DFT results

formula & space group & functional & atomic volume [A^3/atom] & experiment \\
\hline
LaThN2I & Cmcm & r2SCAN meta-GGA & 24.6 & - \\
KNaBi$_{2}$O$_{4}$ & C2, #5 & r2SCAN meta-GGA & 17.8 & - \\
PbTaO$_{4}$ & P2/c, #13 & r²SCAN+rVV10 & 13.3 & - \\
LiNiSn & P4/nmm, #129 & r2SCAN meta-GGA & 17.9 & - \\
KScV$_{3}$O$_{5}$ & Pm, #6 & HSE06 hybrid DFT & 11.4 & - \\
SrThF$_{6}$ & C2/m, #12 & r2SCAN meta-GGA & 13.6 & - \\
Pb$_{6}$As$_{2}$S$_{9}$ & P$\bar{3}$, #147 & r2SCAN meta-GGA & 27.4 & - \\
NiSb$_{2}$ & Pnnm, #58 & r2SCAN meta-GGA & 21.1 & volume 19.00 Å³/atom (diffraction) \\
CsVN2 & Fd-3m & r2SCAN meta-GGA & 18.0 & - \\
HfZrIr & I4mm, #107 & r2SCAN meta-GGA & 19.0 & - \\
SeOBr$_{2}$ & P$\bar{1}$, #2 & r²SCAN+D4 & 27.8 & - \\
CoMn$_{3}$O$_{4}$ & Pm, #6 & HSE06 hybrid DFT & 12.9 & - \\
LiB$_{3}$O$_{5}$ & Pna2$_{1}$, #33 & r2SCAN meta-GGA & 7.4 & - \\
EuBe2As2 & P-3m1 & r2SCAN meta-GGA & 18.4 & - \\
Ti$_{3}$Co$_{4}$Ge$_{3}$ & Imm2, #44 & r2SCAN meta-GGA & 13.6 & - \\
Te & I4$_{1}$/acd, #142 & GGA-PBE & 33.9 & Te (P3121): volume 33.99 Å³/atom (diffraction) \\
Cs$_{2}$Ag$_{2}$MnTe$_{4}$ & C222, #21 & r2SCAN meta-GGA & 35.7 & - \\
NaIn5Se8 & F-43m & r²SCAN+rVV10 & 26.8 & - \\
Gd$_{6}$TeO$_{12}$ & R$\bar{3}$, #148 & r2SCAN meta-GGA & 14.2 & - \\
CoCrO(PO$_{4}$) & C2/c, #15 & r2SCAN meta-GGA & 10.7 & - \\
Li$_{4}$NiFe$_{3}$O$_{8}$ & C2/m, #12 & r2SCAN meta-GGA & 8.9 & - \\
orthorhombic SnSe & Pnma, #62 & GGA-PBE & 28.3 & SnSe (Fm-3m): volume 27.27 Å³/atom (diffraction) \\
MnCoRuAs & P4/nmm & r2SCAN meta-GGA & 12.7 & - \\
Na$_{3}$FeF$_{6}$ & P2$_{1}$/c, #14 & GGA-PBE & 13.2 & Na3FeF6 (P21): volume 12.60 Å³/atom (diffraction) \\
TaW4SiB2 & I4/mcm & GGA-PBE & 13.0 & - \\
U$_{4}$Ge$_{2}$C$_{3}$ & P4/mmm, #123 & GGA-PBE & 16.9 & - \\
LiMgNiIn & F$\bar{4}$3m, #216 & r2SCAN meta-GGA & 15.6 & - \\
MnPt(CN)$_{2}$ & Cmcm, #63 & r2SCAN meta-GGA & 12.2 & - \\
PbCuO$_{2}$Br & Cmmm, #65 & r²SCANh & 19.4 & - \\
TlAuF$_{4}$ & I4/mcm, #140 & r2SCAN meta-GGA & 18.4 & - \\
Cu3PdO4 & P2/m & r2SCAN meta-GGA & 11.2 & - \\
YbNiAl$_{2}$ & Cmcm, #63 & r2SCAN meta-GGA & 17.6 & volume 17.04 Å³/atom (293 K, diffraction) \\